wurtzite GaN (P63mc) by DFT (r2SCAN) -> calculated smallest direct gap 2.349 eV; vs measured: band gap 3.4 eV (hexagonal)
orthorhombic Ge2SSe (Pmc21) by DFT (LDA) -> calculated smallest direct gap 1.008 eV; vs measured: Ge2SSe (alloy, Pnma): smallest direct gap 1.38 eV (polarised absorption and photoreflectance)
trigonal tin dioxide (SnO2) (P3121), (0001) surface plane, 12.8 Å film by HSE06@PBE -> calculated smallest direct gap 2.986 eV; vs measured: bulk SnO2 (rutile, P42/mnm): band gap 3.5 eV
3C-gallium phosphide(110), 5.8 Å film by PBE0@PBE -> calculated smallest direct gap 2.290 eV; vs measured: bulk GaP (F-43m): smallest direct gap 2.78 eV (298 K, at zone centre)
ZrO2 (P42/nmc) by GLLB-SC -> calculated smallest direct gap 7.272 eV; vs measured: ZrO2 (tetragonal, P42/nmc): smallest direct gap 5.87 eV (film, nanostructure, 5 nm layers in Al2O3 nanolaminate, Al2O3 absorption subtracted, optical transmission and reflection)
rhombohedral carbon (C) (R-3) by HSE06@PBE -> calculated smallest direct gap 6.015 eV; vs measured: C (diamond, Fd-3m): smallest direct gap 7.3 eV (298 K)
Sr2ZrTiO6 (I4/m) by B3LYP -> calculated smallest direct gap 4.552 eV
rhombohedral MgCaS2(10-10) (R-3m), 5.6 Å film by DFT (LDA) -> calculated smallest direct gap 2.113 eV